First-principles data

* monoclinic Ge6SSe2Te3 in C2/m, No. 12: r²SCAN smallest first-neighbour distance of selenium 2.801 angstrom, maximum first-shell bond length around selenium 2.870 angstrom
* monoclinic MgBePb4S6 in Cm, No. 8: HSE06 V/N 26.3 Å³/atom
* Ni3Fe in P63/mmc: PBEsol DOS within ~0.2 eV of EF 0.802 states/eV per atom, spin polarisation near the Fermi level -58.84 %, GH 99.48 GPa, E_VRH 260.3 GPa, maximum site-projected spin moment 2.803 μ_B, energy relative to the Pm-3m phase 7.76 meV/atom; vs measured: Ni3Fe (Pm-3m): ordered moment = 2.97 μB (for Fe, neutron diffraction)
* WTe2 in P-6m2: r²SCAN (remark: doubtful) me* 0.45 m_e
* C13H16Ru in P-1, at 4 GPa: r2SCAN+D3(BJ) (remark: without LO-TO splitting) maximum zone-center phonon frequency (no LO-TO splitting) 3249 cm⁻¹
* rhombohedral Mg2BiSbO6 in R-3, No. 148: MACE-MPA-0 (machine-learned potential) ΔEf -2.00 eV atom⁻¹
* orthorhombic Fr3KBr4 in Cmmm, No. 65, -3% uniaxial deformation along [010]: v2-sregTM (remark: doubtful) harmonic mean of the directional hole effective masses 1.271 m_e
* monoclinic MnAsS4 in C2/m, No. 12, spin-parallel state: HSE06 total magnetic moment per atom 0.37 Bohr magnetons per atom
* Mo8Zn in I4/mmm: PET-OMat-S (machine-learned potential) (remark: without LO-TO splitting) maximum zone-center phonon frequency (no LO-TO splitting) 247 cm⁻¹
* triclinic C10H14FeN4O12 in P-1, No. 2: HSE06 calculated band-gap energy 1.84 eV
* tetragonal Ce2IrRh5B2 in I4/mmm, No. 139: PBEsol mass per unit volume 11.42 g cm⁻³, mean nearest-neighbor separation 2.261 angstrom, a-axis length 5.929 angstrom, unit cell dimension c 8.343 angstrom, average distance from the Ir site to its 2 nearest neighbors 2.100 angstrom
* tetragonal ordered Cu2Te0.5Se2.5 in I4/m, No. 87: BEEF-vdW calculated band-gap energy 0.00 eV
* trigonal elemental selenium, +4.5% axial strain along [11-20] at fixed cross-section: MACE-MPA-0+D3(BJ) (machine-learned potential) strain energy per atom 4.231 meV/atom, uniaxial stress (tension positive) 0.983 GPa
* orthorhombic dilithium oxide in Pnma, No. 62, under 8 GPa pressure: PBEsol calculated lowest direct band-gap energy E_dir 6.504 eV
* Ge6H12N3OP in R3m: r2SCAN+rVV10 V/N 13.2 Å³/atom
* cubic BaSrAgBi in F-43m, No. 216: PBEsol 589 nm reflectivity 49.76 %, refractive index at 589 nm 4.300, absorption index k at 589 nm 2.479, refractive index at 193 nm 0.843, absorption index k at 193 nm 1.440